HSE gives trigonal yttrium scandium oxide (Y₃ScO₆) (P3m1, trigonal) a computed minimum direct band gap of 5.858 eV.
PET-OMat-S (machine-learned potential) predicts that orthorhombic Nb₃Al₅ intermetallic (Pmmm, orthorhombic) (-1.5% biaxial strain in the (001) plane) has a V/N of 16.2 Å3/atom.
SevenNet-l3i5 (machine-learned potential) gives wurtzite CdS (P63mc) (-2.4% uniaxial strain along [11-20]) a V/N of 26.0 Å3/atom. As measured, unstrained CdS (P63mc) has a volume of 25.12 Å³/atom (diffraction).
EAM (force field) predicts that tetragonal Fe₅Co₄Pt₂Ni₃ intermetallic (P4mm, tetragonal) has a V/N of 11.5 Å3/atom.